Simulation summary

Calculations on a two-dimensional (2D) nanosheet of Mo4Se4Te3S with DFT-PBEsol (remark: doubtful) yield an E_vac − EF of 4.99 eV.
Calculations on Ge3Sn2SiN8 (Pm) with PBEsol+D3 yield an alloy formation enthalpy from the Pm parent compounds Ge3Si3N8 and Ge3Sn3N8 of 17.47 meV/atom.
Calculations on triclinic Ga4Se3S3 (P1, triclinic) with GLLB-SC (remark: doubtful) yield a reciprocal of the direction-averaged inverse hole effective mass of 0.519 m_0.
Calculations on the (11-20) rhombohedral CdZnSeTe surface (R3m, rhombohedral) (8.6-Å-thick slab) with DFT-HSE06 yield a valence band maximum below the vacuum level of 5.99 eV.
With DFT-PBE, we obtain for rhombohedral TlInP2 (thallium indium phosphide) (R3m, rhombohedral) a bulk elastic modulus of 52 GPa.
With DFT-PBEsol, we obtain for the neutral point defect v_O (site 4 of 6) in tetragonal W3MoO12 (tungsten molybdenum oxide) (P4, tetragonal) (32 atoms per supercell) (remark: doubtful) a cell spin magnetic moment of 0.223 μ_B and a highest spin magnetic moment among all atomic sites of 0.059 μ_B.
Calculations on the (1 1 0) surface plane of tetragonal Hf2VRh intermetallic (P4/mmm, tetragonal) (4.5-Å-thick slab) with DFT-PBEsol yield a N(E) within ~0.2 eV of EF of 1.154 states/eV per atom.
Calculations on the neutral point defect v_Re in tetragonal WReO6 (tungsten rhenium oxide) (P4/mmm, tetragonal) (32 atoms per supercell) with DFT-PBE (remark: doubtful) yield a N(E) within ~0.4 eV of EF of 0.444 states/eV per atom.
Calculations on the (010) surface of Ga2Al3 (C2/m) (7.4 Å film) with SevenNet-l3i5 (machine-learned potential) yield a specific surface energy of 0.56 J/m².
With DFT-PBE, we obtain for cubic MgZnSc4N4F4 (F-43m, cubic) an average electronic part of the relative permittivity of 4.756, a zero-frequency electronic refractive index (directional average) of 2.181 and an optical anisotropy Δn (ne − no) of 0.000.
With PET-OMat-S (machine-learned potential), we obtain for tetragonal Ba2MoWO8 (barium molybdenum tungsten oxide) (I-4, tetragonal) a bulk elastic modulus of 54 GPa.
Measurements on HgPSe3 (C2/c) find a volume of 25.06 Å³/atom (diffraction). With PBE+D3(BJ), we obtain for monoclinic HgPSe3 (C2/c, monoclinic) a volume of 24.9 Å³ per atom.
Calculations on trigonal InGa3Te4 (indium gallium telluride) (P3m1, trigonal) with PBE+D3(BJ) yield an a-axis length of 4.138 angstrom and a lattice constant c of 16.79 angstrom.
With DFT-PBE, we obtain for triclinic WMo2AlN4 (tungsten molybdenum aluminum nitride) (P1, triclinic) a N(E) within ~0.4 eV of EF of 0.404 states/eV per atom.
With DFT-PBEsol, we obtain for a two-dimensional (2D) nanosheet of ZrTiSeSO4 an average nearest-neighbour interatomic distance of 1.968 angstrom, a z_max − z_min of the atomic positions of 5.518 angstrom, an a-axis length of 3.238 angstrom, a length of lattice vector b of 3.964 angstrom, an average distance between each S atom and its closest neighbour of 1.773 angstrom and an average distance between each O atom and its closest neighbour of 1.965 angstrom.
Measurements on Ge (Fd-3m) find a = 5.66 Å and a density of 5.36 g/cm³ (298 K). Calculations on diamond-cubic Ge (Fd-3m) with DFT (LDA) yield an a-axis length of 5.631 angstrom, a crystal density of 5.403 g/cm3, an average nearest-neighbour interatomic distance of 2.438 angstrom and a minimum interatomic distance excluding H atoms of 2.438 angstrom.
With DFT-PBEsol, we obtain for the (1 0 0) orthorhombic PdNiGeSi surface (Pmn2_1, orthorhombic) (6.8-Å-thick slab) a theoretical bandgap of 0.00 eV.
Calculations on the neutral point defect v_Si (site 4 of 4) in trigonal SnSi4C5 (P3m1, trigonal) (30 atoms per supercell) with DFT (LDA) yield a theoretical maximum bandgap in the neighbourhood of the Fermi energy of 0.756 eV and a theoretical energy separation between the highest filled and lowest empty states of 0.000 eV.
With PBE0@PBE, we obtain for trigonal SrMg2N2 (strontium magnesium nitride) (P-3m1, trigonal) a theoretical bandgap of 3.42 eV.
Calculations on Ta substituting for Ti in Ba2ZrTiO6 (Amm2) (1 in 4) with RPBE (remark: doubtful: the moment doesn't fit the electron count, so bands are partly filled on this k-mesh) yield a cell spin magnetic moment of 0.630 μ_B and a highest spin magnetic moment among all atomic sites of 0.184 μ_B.
With DFT (LDA), we obtain for the (101) surface of Mg4SiGe (P4/mmm) (7.2 Å film) a theoretical smallest direct gap of 0.651 eV.
Calculations on the point defect Sb_Te (site 4 of 4) in orthorhombic Mo3ReTe8 (molybdenum rhenium telluride) (Pmm2, orthorhombic) (6.25% Sb doping) with r²SCAN+rVV10 yield a N(E) within ~0.4 eV of EF of 0.392 states/eV per atom.
Calculations on Ta2VCN2 (P3m1) with DFT-PBE yield a N(E) within ~0.4 eV of EF of 0.460 states/eV per atom.
Calculations on the point defect Al_Cu in monoclinic CuBr2 (copper bromide) (C2/m, monoclinic) (8.33% Al doping, -0.8% biaxial strain in the (001) plane) with PBE+D3(BJ) yield an a-axis length of 7.102 angstrom, a length of lattice vector b of 3.452 angstrom, a lattice constant c of 6.907 angstrom, a mean dopant–neighbour distance over the 4 closest atoms of 2.425 angstrom and a volume change per atom of 0.770 %.